First-principles data

| formula | space group | method | volume [Å3/atom] | observed |
|---|---|---|---|---|
| Cs2GeF2Cl4 | I4/mmm, tetragonal | SevenNet-l3i5 (machine-learned potential) | 30.0 | - |
| Ti2TaNbC3 | R3m, rhombohedral | PBEsol | 11.7 | - |
| NiPd2Sn4 | P1, triclinic | PBEsol | 19.3 | - |
| Fe5Zn | Cmmm, orthorhombic | PBEsol | 11.3 | - |
| In2Al3As3Sb2 | I-4m2, tetragonal | HSE06 | 27.6 | - |
| LaYLu2O6 | Pmn21, orthorhombic | PBEsol | 13.9 | - |
| PtTeSeS3 | P1, triclinic | rVV10 | 23.2 | - |
| Ti2Ru3Ni2Al3 | P4mm, tetragonal | PET-OMat-S (machine-learned potential) | 13.5 | - |
| half-Heusler ZrCoBi | - | HISS | 19.1 | - |
| V2MnSn2Si4 | C2, monoclinic | PBEsol | 14.4 | - |
| W2Au10ZnPd3 | Amm2 | r²SCAN | 16.6 | - |
| TaVB4 | P6/mmm, hexagonal | r²SCAN | 8.4 | - |
| V10Co | C2/m, monoclinic | r²SCAN+rVV10 | 12.8 | - |
| Hf3Ti5Ru2 | P1, triclinic | PBEsol | 17.0 | - |
| Ge2N2S | Cmc21, orthorhombic | SevenNet-0 (machine-learned potential) | 16.1 | - |
| Co2NiPt7Cu6 | P1, triclinic | r²SCAN | 13.2 | - |
| Ta3WMn2 | P4/mmm | r²SCAN | 15.1 | - |
| YbTaO4 | P2/c | SevenNet-0+D3(BJ) (machine-learned potential) | 12.3 | volume = 11.96 Å³/atom (diffraction) |
| Ge2Sb2SeTe4 | Cm, monoclinic | r²SCAN | 30.7 | - |
| Mg2Zn3S5 | C2 | MACE-MPA-0+D3(BJ) (machine-learned potential) | 20.6 | - |
| CoCuCrS4 | P222, orthorhombic | rVV10 | 20.1 | - |
| Au3Mg2Cu2 | I4mm, tetragonal | r²SCAN | 16.0 | - |
| AgSn2As3 | Cc, monoclinic | PBEsol | 27.3 | - |
| KIn2F7 | Cmmm, orthorhombic | PBEsol | 15.1 | KIn2F7 (P21/m): volume = 14.44 Å³/atom (diffraction) |